First-principles data

According to DFT-PBEsol, monoclinic Sr₂SnRuO₆ (No. 12) has an atomic volume of 12.7 A^3/atom.
At the DFT-PBEsol level, Ni4Zn3Ge (I4/mmm) shows an atomic volume of 11.6 A^3/atom.
According to MACE-MPA-0+D3(BJ) (machine-learned potential), triclinic ordered HgSn₀.₅Ge₀.₅As₀.₅P₁.₅ (No. 1) has an atomic volume of 24.3 A^3/atom.
According to DFT-r2SCAN, tetragonal Li₂AcBS₄ (No. 121) has an atomic volume of 19.0 A^3/atom.
According to MACE-MPA-0 (machine-learned potential), cubic BaSrScTiO₆ (No. 216) has an atomic volume of 13.5 A^3/atom.
According to r2SCAN+SOC, LaPtPdIn (P63mc) has an atomic volume of 22.0 A^3/atom.
At the EAM (force field) level, tetragonal TiAgCuAl (No. 99) shows an atomic volume of 16.1 A^3/atom.
At the MACE-MPA-0 (machine-learned potential) level, CrPd8 (I4/mmm) shows an atomic volume of 15.3 A^3/atom.
At the PET-OMAD-S (machine-learned potential) level, monoclinic Cs₈Ag₃AuBi₄ (No. 12) shows an atomic volume of 41.9 A^3/atom.
According to r2SCAN+rVV10, Zn4TeS3 (P-43m) has an atomic volume of 21.4 A^3/atom.
At the LDA+U level, BaSrNiF6 (P3m1) shows an atomic volume of 12.7 A^3/atom.
According to DFT-PBEsol, orthorhombic Cu₃BiS₄ (No. 31) has an atomic volume of 19.6 A^3/atom.
According to MACE-MPA-0 (machine-learned potential), triclinic ordered Ta₁.₅Nb₀.₅SnO₆ (No. 1) has an atomic volume of 13.5 A^3/atom.
At the DFT-r2SCAN level, PdSe (P63/mmc) shows an atomic volume of 18.4 A^3/atom. Experiment gives PdSe (P42/mbc) a volume of 19.50 Å³/atom (153 K, diffraction).
At the DFT-PBEsol level, orthorhombic HfPd₂Cu (No. 59) shows an atomic volume of 15.0 A^3/atom.
According to r2SCAN+D3(BJ), orthorhombic Pd₆CuAl₂ (No. 69) has an atomic volume of 13.8 A^3/atom.
According to PET-OMat-S (machine-learned potential), hexagonal NbNi₃ (No. 194) has an atomic volume of 12.4 A^3/atom. When NbNi3 (Pmmn) is measured, the volume is 12.32 Å³/atom (diffraction).
According to DFT-PBEsol, monoclinic Mn₃PtNi₄ (No. 12) has an atomic volume of 11.9 A^3/atom.
According to DFT-r2SCAN, monoclinic ordered LiHf₀.₅Zr₁.₅N₃ (No. 8) has an atomic volume of 11.8 A^3/atom.
According to DFT-PBEsol, arsenopyrite-type IrN₂ has an atomic volume of 9.0 A^3/atom.
At the HSE06+D3(BJ) level, monoclinic Ni₂CuTe₂S₄ (No. 8) shows an atomic volume of 16.4 A^3/atom.
According to DFT-r2SCAN, tetragonal YSc₂InC (No. 123) has an atomic volume of 20.5 A^3/atom.
At the DFT-HSE06 level, MgLiCuSiSTe3 (P1) shows an atomic volume of 26.2 A^3/atom.
At the bond-order (force field) level, wurtzite CdSe (P63mc) shows an atomic volume of 27.6 A^3/atom. In experiments on CdSe (P63mc), the volume is 28.05 Å³/atom (diffraction).
According to DFT-r2SCAN, tetragonal Ti₂NiPtGe₂ (No. 115) has an atomic volume of 16.2 A^3/atom.
According to PET-OMat-S (machine-learned potential), orthorhombic ordered PbSe₀.₅Te₀.₅ (No. 25) has an atomic volume of 33.3 A^3/atom.
At the DFT-r2SCAN level, orthorhombic BaMgS₂ (No. 62) shows an atomic volume of 26.4 A^3/atom.
According to PET-OMat-S (machine-learned potential), monoclinic Hf₅Sn₃B₄N₄ (No. 8) has an atomic volume of 14.8 A^3/atom.
At the optB88-vdW level, cubic RuPdP (No. 216) shows an atomic volume of 14.8 A^3/atom.
At the DFT-HSE06 level, monoclinic Sr₂PtCuAl₄ (No. 6) shows an atomic volume of 22.1 A^3/atom.
According to r2SCAN+D3(BJ), monoclinic W₃Se₄STe (No. 8) has an atomic volume of 21.0 A^3/atom.
At the DFT-PBEsol level, orthorhombic Ba₄TeSeI₂ (No. 65) shows an atomic volume of 39.1 A^3/atom.